First-principles data

According to HSEsol, 2H-MoTe<sub>2</sub> (+1% biaxial strain in the (0001) plane) has a calculated widest gap near the Fermi level of 1.077 eV and a calculated gap between filled and empty levels of 1.077 eV. When unstrained MoTe2 (2H, P63/mmc) is measured, the band gap is 1.0 eV. At the HSE06@PBE level, neutral v<sub>O</sub> (next to 2 Ge and 1 Sn) in ordered Sn<sub>0.5</sub>Ge<sub>0.5</sub>O<sub>2</sub> in P2/c (24-site supercell) shows a calculated widest gap near the Fermi level of 2.456 eV and a calculated gap between filled and empty levels of 2.456 eV. At the DFT (PBEsol) level, a neutral N vacancy (next to 1 Ge and 2 Si) in GeSi5N8 in I-4 (28-atom cell) shows a calculated widest gap near the Fermi level of 1.254 eV and a calculated gap between filled and empty levels of 0.160 eV. At the HSE06@PBE level, AlF3 in Cmcm shows a calculated widest gap near the Fermi level of 9.704 eV and a calculated gap between filled and empty levels of 9.704 eV. In the lab, AlF3 (R-3c) shows a band gap of 11.0 eV (approximate value). According to HSEsol, neutral v<sub>O</sub> in Na<sub>2</sub>SeO<sub>4</sub> in Fddd (28-site supercell) has a calculated widest gap near the Fermi level of 4.587 eV and a calculated gap between filled and empty levels of 4.587 eV. According to LAK, Hf<sub>Ti</sub> in cubic TiSrO<sub>3</sub> in Pm-3m (1/7 substitution) has a calculated widest gap near the Fermi level of 2.606 eV and a calculated gap between filled and empty levels of 2.606 eV. Experiment gives undoped TiSrO3 (Pm-3m) a band gap of 3.2 eV (bulk). At the DFT (r2SCAN) level, Al<sub>2</sub>In<sub>2</sub>As<sub>3</sub>P in Fmm2 shows a calculated widest gap near the Fermi level of 1.403 eV and a calculated gap between filled and empty levels of 1.403 eV. At the hybrid DFT (HSE06) level, ordered MoSe<sub>0.5</sub>Te<sub>1.5</sub> in P3m1 shows a calculated widest gap near the Fermi level of 1.030 eV and a calculated gap between filled and empty levels of 1.030 eV. According to DFT-LDA, 2H-WSe<sub>2</sub> in P6<sub>3</sub>/mmc has a calculated widest gap near the Fermi level of 0.810 eV and a calculated gap between filled and empty levels of 0.810 eV. When it is measured, the band gap is 1.2 eV (n-type). According to DFT (PBE), neutral v<sub>Si</sub> in low cristobalite (SiO<sub>2</sub>) (24-site supercell) has a calculated widest gap near the Fermi level of 3.967 eV and a calculated gap between filled and empty levels of 0.726 eV. In the lab, undoped SiO2 (amorphous, fused silica) shows a band gap of 9.0 eV (298 K). At the hybrid DFT (HSE06) level, Se<sub>S</sub> in a sheet of ZrS<sub>2</sub> (1/24 substitution) (remark: doubtful) shows a calculated widest gap near the Fermi level of 1.842 eV. At the revPBE level, GaN in R-3m shows a calculated widest gap near the Fermi level of 0.769 eV and a calculated gap between filled and empty levels of 0.769 eV. In the lab, GaN (wurtzite, P63mc) shows a band gap of 3.4 eV (optical). At the vdW-DF-cx level, Sn<sub>As</sub> (3-fold site) in As<sub>2</sub>S<sub>3</sub> in C2/m (Sn doping level: 12.5%) shows a calculated widest gap near the Fermi level of 0.679 eV and a calculated gap between filled and empty levels of 0.000 eV. Experimentally, undoped As2S3 (amorphous) has an optical gap of 2.32 eV (298 K, Tauc gap). At the DFT (r2SCAN) level, a neutral Zn interstitial in Zn2SSe in P-4m2 (32-atom cell) shows a calculated widest gap near the Fermi level of 1.382 eV and a calculated gap between filled and empty levels of 0.157 eV. At the DFT (PBEsol) level, neutral v<sub>Ca</sub> (3-fold site) in orthorhombic Ca<sub>2</sub>Si in Pnma (24-site supercell) (remark: doubtful: the moment doesn't fit the electron count, so bands are partly filled on this k-mesh) shows a calculated widest gap near the Fermi level of 0.258 eV and a calculated gap between filled and empty levels of 0.000 eV. Experimentally, undoped Ca2Si (Pnma) has a band gap of 0.9 eV (298 K). At the DFT (PBE) level, a neutral Se vacancy in MoSSe in P-6m2 (24-atom cell) shows a calculated widest gap near the Fermi level of 0.335 eV and a calculated gap between filled and empty levels of 0.335 eV. Experimentally, MoSSe (P3m1) has an optical gap of 1.78 eV (film, 1 layer, 0 K, photoluminescence of the neutral exciton). At the DFT (PBE) level, Hf<sub>Sb</sub> (site 1 of 2) in a sheet of Bi<sub>2</sub>Sb<sub>2</sub>S<sub>3</sub>Te<sub>3</sub> (1/4 substitution) shows a calculated widest gap near the Fermi level of 0.791 eV and a calculated gap between filled and empty levels of 0.000 eV. At the SCAN level, Ag<sub>8</sub>Br<sub>2</sub>SI<sub>5</sub> in P3m1 (pair in the far arrangement) shows a calculated widest gap near the Fermi level of 1.381 eV and a calculated gap between filled and empty levels of 0.000 eV. According to PBE+U, NiAs<sub>2</sub>O<sub>4</sub> in P4<sub>2</sub>/mbc has a calculated widest gap near the Fermi level of 2.549 eV and a calculated gap between filled and empty levels of 2.549 eV. According to PBE+SOC, SnC in P6<sub>3</sub>mc has a calculated widest gap near the Fermi level of 0.868 eV and a calculated gap between filled and empty levels of 0.868 eV. At the DFT (PBEsol) level, Br<sub>I</sub> in beta-AgI in P6<sub>3</sub>mc (1/18 substitution) shows a calculated widest gap near the Fermi level of 1.204 eV and a calculated gap between filled and empty levels of 1.204 eV. In experiments on undoped AgI (P63mc), the band gap is 2.8 eV. At the DFT (PBEsol) level, BiCdS<sub>2</sub>Br in C2/m shows a calculated widest gap near the Fermi level of 1.719 eV and a calculated gap between filled and empty levels of 1.719 eV. At the r2SCAN+D3(BJ)-ATM level, I substituting for S in Ga4TeSSe2 in P3m1 (1 in 4) shows a calculated widest gap near the Fermi level of 0.703 eV and a calculated gap between filled and empty levels of 0.000 eV. According to rSCAN, Si<sub>7</sub>P in R-3m (pair in the far arrangement) has a calculated widest gap near the Fermi level of 0.377 eV and a calculated gap between filled and empty levels of 0.000 eV. At the hybrid DFT (HSE06) level, 6H-SiC shows a calculated widest gap near the Fermi level of 2.946 eV and a calculated gap between filled and empty levels of 2.946 eV. When SiC (P63mc) is measured, the band gap is 3.02 eV (6H). At the DFT-LDA level, a neutral Mg vacancy (next to 1 Se and 3 Te) in Mg2SeTe in Pmn21 (32-atom cell) shows a calculated widest gap near the Fermi level of 0.532 eV and a calculated gap between filled and empty levels of 0.532 eV. At the DFT (PBEsol) level, In<sub>Sn</sub> in γ-SnF<sub>2</sub> in P4<sub>1</sub>2<sub>1</sub>2 (1/8 substitution) shows a calculated widest gap near the Fermi level of 1.525 eV and a calculated gap between filled and empty levels of 0.374 eV. According to hybrid DFT (HSE06), stannite SnCoCu<sub>2</sub>S<sub>4</sub> has a calculated widest gap near the Fermi level of 1.106 eV, a calculated gap between filled and empty levels of 1.106 eV and a largest spin moment on one atom of 2.344 μB. At the HSE06@PBE level, a neutral O vacancy (site 2 of 4) in CdInAlO4 in R3m (28-atom cell) shows a calculated widest gap near the Fermi level of 1.434 eV and a calculated gap between filled and empty levels of 0.431 eV. According to DFT (r2SCAN), ordered W<sub>0.5</sub>Mo<sub>0.5</sub>O<sub>3</sub> in P4mm has a calculated widest gap near the Fermi level of 0.400 eV and a calculated gap between filled and empty levels of 0.400 eV. According to hybrid DFT (HSE06), Ba<sub>K</sub> in MnK<sub>2</sub>S<sub>2</sub> in Ibam (Ba doping level: 25%) has a calculated widest gap near the Fermi level of 1.700 eV, a calculated gap between filled and empty levels of 0.764 eV, a net spin moment of the cell of 9 μB and a largest spin moment on one atom of 4.059 μB. According to DFT-LDA, Au<sub>2</sub>LiNaI<sub>2</sub>Br<sub>4</sub> in P1 has a calculated widest gap near the Fermi level of 1.539 eV and a calculated gap between filled and empty levels of 0.432 eV.